Computed values

## monoclinic tantalum(IV) telluride [C2/m, no. 12]
r²SCAN+rVV10 results
cell volume per atom: 27 Å^3/atom
lab value: volume 26.32 Å³/atom (diffraction)

## BaAgSb [P-6m2, no. 187]
r²SCAN results
cell volume per atom: 32 Å^3/atom
lab value: BaAgSb (P63/mmc): volume 30.99 Å³/atom (diffraction)

## Fe2V3O8 [Cm, no. 8]
r²SCAN+U results
maximum atomic magnetic moment μ_max: 3.92 Bohr magnetons
magnetisation μ_0M: 0.00 T
energy of the lowest non-ferromagnetic order relative to the ferromagnetic state: -92 meV per magnetic atom

## Co3Pt [Pmm2, no. 25]
r²SCAN results
density: 12.78 g/cm³
cohesive energy: 5.01 eV/atom
density of states at the Fermi energy: 0.668 per eV per atom

## Li2MgS2 [R3m, no. 160]
r²SCANh results
computed band-gap energy: 4.7 eV

## CsSb(PO4)2 [P-3]
r²SCAN+rVV10 results
cell volume per atom: 15 Å^3/atom
lab value: volume 15.50 Å³/atom (293 K, diffraction)

## Ge5Sb4I10 [P-3m1]
r²SCAN+rVV10 results
E_f: -0.2 eV/atom

## Y2Bi [I4/mmm, no. 139]
r²SCAN results
density: 7.19 g/cm³
energy relative to competing phases: 28 meV atom⁻¹
cohesive energy: 4.25 eV/atom
density of states at the Fermi energy: 0.79 per eV per atom

## RbCoO2 [Ima2, no. 46]
r²SCAN+U results
computed E_g^dir: 1.43 eV

## BaPa2O6 [P4/mmm, no. 123]
PBEsol, harmonic results
lowest zone-centre optic phonon wavenumber calculated with PBEsol (negative when imaginary): 73 cm^-1
highest Γ-point phonon frequency without LO-TO splitting (PBEsol): 728 cm^-1
PBEsol-calculated frequency of the lowest-lying cell-doubling phonon (negative for an unstable mode): 23 cm^-1
PBEsol minimum phonon frequency ω_min (negative if imaginary, otherwise set to 0): 0 cm^-1
maximum lattice vibrational frequency at the PBEsol level: 808 cm^-1
mean vibrational frequency calculated with the PBEsol functional: 256 cm^-1

## KTh2Se6 [Immm, no. 71]
r²SCAN results
density: 6.20 g/cm³
energy relative to competing phases: -16 meV atom⁻¹
cohesive energy: 4.80 eV/atom
density of states at the Fermi energy: 0.08 per eV per atom

## cobalt orthotellurate [R3, no. 146]
r²SCAN+U results
density: 6.15 g/cm³

## Li2SbO4 [Imma, no. 74]
GGA-PBE results
density: 4.20 g/cm³
energy relative to competing phases: 170 meV atom⁻¹
cohesive energy: 4.10 eV/atom
density of states at the Fermi energy: 0.28 per eV per atom

## NaAuS [Fddd, no. 70]
GGA-PBE results
net magnetic moment μ: 0.0 μB per atom

## RbZnGaF6 [Imma], no spin
r²SCAN+U results
density: 4.14 g/cm³

## Fr2MnF5 [Cmc21]
r²SCAN+U+rVV10 results
remark: the magnetic order is undecided
net magnetic moment μ: 0.5 μB per atom

## KAgCdTe2 [I-4m2, no. 119]
r²SCAN results
E_f: -0.7 eV/atom

## Na3GdBr6 [P21/c]
r²SCAN+rVV10 results
density: 4.05 g/cm³
cohesive energy: 3.57 eV/atom

## Rb3Mn2Br7 [P63, no. 173]
r²SCAN results
density: 3.49 g/cm³
energy relative to competing phases: 5 meV atom⁻¹
cohesive energy: 3.14 eV/atom

## Ca2Pd3Be [P63/mmc, no. 194]
r²SCAN results
E_f: -0.6 eV/atom

## Y3Pt7Al2 [R-3m, no. 166]
GGA-PBE results
density: 12.67 g/cm³
energy relative to competing phases: 76 meV atom⁻¹
cohesive energy: 5.94 eV/atom
density of states at the Fermi energy: 0.55 per eV per atom

## TiIrPt2 [P4/mmm, no. 123]
r²SCAN results
density: 17.76 g/cm³
energy relative to competing phases: 12 meV atom⁻¹
cohesive energy: 6.65 eV/atom
density of states at the Fermi energy: 0.58 per eV per atom

## CsSnF5 [C2/m, no. 12]
r²SCAN results
density: 4.54 g/cm³
energy relative to competing phases: -1 meV atom⁻¹
cohesive energy: 4.07 eV/atom

## Ba2MnFeO6 [P-3m1, no. 164]
r²SCAN+U results
density: 6.19 g/cm³
energy relative to competing phases: 18 meV atom⁻¹
density of states at the Fermi energy: 0.04 per eV per atom

## CsTi2F7 [P4/mmm, no. 123]
r²SCAN results
cell volume per atom: 17 Å^3/atom

## CsCuS [Pnma]
GGA-PBE results
E_f: -0.8 eV/atom

## chalcopyrite CuAlSe2 [I-42d]
r²SCANh results
computed band-gap energy: 2.2 eV
lab value: band gap 2.71 eV (chalcopyrite)

## KCrCl3 [Cc, no. 9]
a study of an altermagnet's splitting in HSE06 (with r²SCAN+U's k-mesh correction) results
average altermagnetic splitting ⟨ΔE⟩ from HSE06: 0.076 eV

## cubic cobalt monoxide [Fm-3m, no. 225]
r²SCAN+U+rVV10 results
computed band-gap energy: 2.6 eV

## Cu2Fe5S8 [P1, no. 1]
r²SCAN results
cell volume per atom: 19 Å^3/atom

## FeTiO3 [R3c]
r²SCAN results
E_f: -2.5 eV/atom
lab value: FeTiO3 (ilmenite, R-3): formation enthalpy -1233.3 kJ/mol (298 K)

## RhPS [Pmn21, no. 31]
r²SCAN results
E_f: -0.8 eV/atom